Simulation summary

As measured, NiO (Fm-3m) has a volume of 9.08 Å³/atom (diffraction). When NiO (No. 166) is calculated with r²SCANh, the V/N is 9 Å³ per atom.
Measurements on NaBr (NaCl structure, Fm-3m) find a band gap of 7.5 eV (approximate value). We ran HSE06 on NaBr (No. 136) and found that its calculated direct band gap is 5.401 eV.